crystal; space group; case; theory; remark; highest optical phonon frequency at Γ [cm-1]; experiment
Hf1 Pt1 S2; R-3m, rhombohedral; -; PET-OMat-S (machine-learned potential); without LO-TO splitting; 438; -
Ga2 O3; R3m, rhombohedral; -; DFT-PBEsol; without LO-TO splitting; 692; Ga2 O3 (monoclinic beta, C2/m): highest zone-centre phonon = 766.7 cm⁻¹ (single crystal, 300 K, Raman scattering)
NaIn3P2Te2; P-4m2; -2% biaxial strain in the (001) plane; DFT-r2SCAN; without LO-TO splitting; 321; -
S; Cmme, orthorhombic; at a pressure of 1.5 GPa; r2SCAN+D3(BJ); without LO-TO splitting; 755; S (Fddd) at ambient pressure: highest zone-centre phonon = 476.8 cm⁻¹ (vibrational spectroscopy below 20 K)
ordered PbS0.4Se0.4Te0.2; R3m, rhombohedral; uniaxial strain ∥ [0001]: +2%; DFT-r2SCAN; without LO-TO splitting; 221; -
CdPtH6; R-3; on the lattice of PdPtH6; DFT-r2SCAN; without LO-TO splitting; 2212; -
AlBiO3; C2/m; +2% biaxial strain in the (001) plane; SevenNet-0 (machine-learned potential); without LO-TO splitting; 602; -
Cu2 Se1; P4_32_12, tetragonal; -; DFT-PBEsol; without LO-TO splitting; 251; -
Ni2 Te1; P6_3/mmc, hexagonal; -; DFT-r2SCAN; without LO-TO splitting; 227; -
ordered ZnS0.8Te0.2; P3m1, trigonal; uniaxial strain ∥ [1-100]: -1%; Stillinger-Weber (force field); without LO-TO splitting; 456; -
TaNi2Cu; Pmmm; -; DFT-PBEsol; without LO-TO splitting; 250; -
B5AlAs2Sb4; P3m1; -; DFT-r2SCAN; without LO-TO splitting; 665; -